DFT results

| crystal | space group | functional | volume [Å3/atom] | lab value |
|---|---|---|---|---|
| ordered SnTe0.25Se0.75 | Pm-3m | PET-MAD-S 1.6 (machine-learned potential) | 28.8 | - |
| TaW2ZrS8 | Pmm2 | r2SCAN+D3(BJ) | 19.3 | - |
| TiGeSi | Fdd2 | PBEsol | 14.6 | - |
| TaWMo2Ge4Si4 | Imm2 | PBE | 14.8 | - |
| Sc3TiN4 | Pm-3m | SevenNet-0 (machine-learned potential) | 11.0 | - |
| wurtzite BeSe | - | PET-MAD-S 1.6+D3(BJ) (machine-learned potential) | 17.0 | - |
| zinc-blende Si0.5Ge0.5 | - | PBEsol | 21.5 | - |
| tetragonal spinel Cu2GeO4 | - | PBEsol | 11.0 | - |
| Co2AsI | P-6m2 | PBEsol | 16.1 | - |
| ordered In0.75Ga0.25P | P-43m | PBEsol | 24.0 | - |
| cubic perovskite CsCdCl3 | - | LDA | 26.6 | volume = 28.12 Å³/atom (diffraction) |
| Li2AsPSe4 | P1 | PBE | 22.4 | - |
| Co3Ge2SeS | R3m | PBEsol | 13.7 | - |
| ordered InSb0.75As0.25 | P-43m | PBE | 34.8 | - |
| tetragonal perovskite SrZrO3 | - | PBEsol | 13.7 | SrZrO3 (Pnma): volume = 13.79 Å³/atom (diffraction) |
| MoSSe | Cm | PET-OMAD-S+D3(BJ) (machine-learned potential) | 17.4 | - |
| HfZr3O8 | P1 | MACE-MPA-0+D3(BJ) (machine-learned potential) | 11.5 | - |
| Y2Pd2Pb | P4/mbm | PBEsol | 21.8 | volume = 21.95 Å³/atom (diffraction) |
| PdNiBi2 | P-3m1 | PBE | 21.5 | - |
| Ga4Al3BN4As4 | P3m1 | PET-OMat-S (machine-learned potential) | 16.1 | - |
| ordered MgCd0.5Zn0.5SO | Pm | PBEsol | 16.9 | - |
| Lu2Pt2BiSb | R3m | PBEsol | 22.9 | - |
| Si5GeN8 | I-4 | PET-OMat-S+D3(BJ) (machine-learned potential) | 9.9 | - |
| Ta2W4CN5 | Cm | PBEsol | 10.3 | - |
| Tl2O | R-3m | SevenNet-l3i5+D3(BJ) (machine-learned potential) | 23.1 | volume = 22.51 Å³/atom (diffraction) |
| Pd2PtNi12 | C2/m | EAM (force field) | 11.8 | - |
| LiBiCl4 | C2/m | PBE+D3(BJ) | 25.6 | - |
| TaWN2 | Imm2 | PBE | 10.6 | - |
| cubic KMnF3 | - | PBE | 15.3 | volume = 14.68 Å³/atom (240 K, diffraction) |
| ordered Hf0.5Zr0.5Se2 | P2_1/m | PET-OMat-S+D3(BJ) (machine-learned potential) | 24.3 | - |
| C2Si | P3m1 | MACE-MPA-0 (machine-learned potential) | 9.0 | - |
| ZrO2 | Pnma | rigid-ion Morse (force field) | 22.0 | ZrO2 (P21/c): volume = 11.88 Å³/atom (diffraction) |